DFT results

formula & symmetry & case & method & remark & result & expt. \\
\hline
RhCuAl4 & I422 & -2% uniaxial strain along [110] & AM05 & - & density of states within about 0.2 eV of the Fermi level 0.366 states/eV per atom; energy relative to the unstrained cell 2.704 meV/atom; uniaxial stress, positive in tension -3.032 GPa & - \\
WMoSSe$_{3}$ & P3m1, No. 156 & +2% biaxial strain parallel to (0001) & PBE+D3(BJ) & - & energy relative to the unstrained cell 10.87 meV/atom; mean in-plane stress, positive in tension 4.511 GPa & - \\
CaMg5SnGeO2 & Amm2 & - & GGA-PBEsol & - & volume 16.6 Å³/atom & - \\
Sn$_{2}$Ge$_{2}$SeS & P4mm, No. 99 & - & GGA-PBEsol & doubtful & density of states within about 0.2 eV of the Fermi level 0.300 states/eV per atom & - \\
InGaNSb & P3m1, No. 156 & - & PBE+D3(BJ) & - & calculated band gap 0.00 eV & - \\
MoSeTe & P$\bar{6}$m2, No. 187 & sheared by +3% between the [11$\bar{2}$0] and [0001] axes & rVV10 & - & lowest optical phonon at the zone centre (negative if imaginary) 21.34 cm⁻¹ & - \\
Ca$_{2}$SnZrO$_{6}$ & Fm$\bar{3}$m, No. 225 & fixed Pb$_{2}$SnZrO$_{6}$ cell & HSE06@PBE & - & calculated smallest direct gap 5.126 eV & - \\
SnGeSb$_{4}$Te$_{8}$ & - & two-dimensional crystal, +4% in-plane biaxial strain & LDA & doubtful: the gap is so narrow that the bands may be inverted & mean electron mass 0.10 m_e & - \\
Co$_{3}$NiAl$_{4}$ & R3, No. 146 & - & PET-OMat-S (machine-learned potential) & - & shear modulus (Hill average) 68.50 GPa; Young's modulus (Hill average) 179.2 GPa; elastic constant C11 241.1 GPa; elastic constant C12 113.2 GPa; elastic constant C13 110.5 GPa; elastic constant C33 249.7 GPa & - \\
TlAlPAs & P3m1, No. 156 & - & PET-OMAD-S (machine-learned potential) & - & lowest optical phonon at the zone centre (negative if imaginary) 49.26 cm⁻¹ & - \\
delta-WC & - & +1% biaxial strain parallel to (0001) & GGA-PBE & - & density of states within about 0.2 eV of the Fermi level 0.154 states/eV per atom; mean Fermi velocity 5.033 10⁵ m/s; energy relative to the unstrained cell 5.542 meV/atom; mean in-plane stress, positive in tension 8.303 GPa & - \\
Ge3Si & R3m & - & r²SCAN & - & volume 22.1 Å³/atom & - \\
Sr$_{3}$CdF$_{8}$ & Pm$\bar{3}$m, No. 221 & - & GGA-PBEsol & - & hole mass (harmonic mean over directions) 3.621 m_e & - \\
PtPdTe2Se2 & Pm & at 1.5 GPa & PET-OMAD-S (machine-learned potential) & - & volume 21.2 Å³/atom & - \\
Se & C2/m & - & PBE+D3(BJ) & - & density 5.974 g/cm³; mean distance to the nearest neighbour 2.665 Å; lattice constant a 6.724 Å; lattice constant b 3.789 Å; lattice constant c 5.170 Å; β of the conventional cell 91.23 ° & Se (grey, P3121): density = 4.82 g/cm³ (293 K) \\
Janus SnSSe & P3m1 & -0.8% biaxial strain in the (0001) plane & GW (G₀W₀@PBE) & - & calculated band gap 1.36 eV & SnSSe (alloy, P-3m1): band gap = 1.59 eV (nanostructure, diffuse reflectance) \\
MgSn$_{2}$O$_{5}$ & Cmcm, No. 63 & fixed MgBi$_{2}$O$_{5}$ cell & GGA-PBEsol & - & calculated smallest direct gap 1.030 eV & - \\
Si$_{11}$C & Pm, No. 6 & (001) in-plane biaxial strain of +1%, no out-of-plane cell relaxation & MACE-MPA-0 (machine-learned potential) & - & energy relative to the unstrained cell 2.238 meV/atom; mean in-plane stress, positive in tension 1.875 GPa & - \\
AlBN$_{2}$ & P3m1, No. 156 & pressure: 2 GPa & rev-vdW-DF2 & - & volume 7.8 Å³/atom & - \\
cubic LaAlO3 & Pm-3m & +0.75% shear strain between [110] and [001] & PET-OMat-S (machine-learned potential) & - & energy relative to the unstrained cell 0.298 meV/atom; shear stress 1.125 GPa & - \\
ScNbO$_{4}$ & P$\bar{4}$m2, No. 115 & - & r²SCAN & doubtful & mean electron mass 0.68 m_e & - \\
Si3Ge7 & Cm & - & HSE03 & - & calculated band gap 0.87 eV & - \\
ordered In$_{0.5}$Ga$_{0.5}$S & - & two-dimensional crystal & HSEsol & doubtful & electron affinity 4.17 eV & - \\
Ga$_{2}$AlN$_{3}$ & Immm, No. 71 & - & PET-MAD-S 1.6 (machine-learned potential) & - & bulk modulus 263 GPa & - \\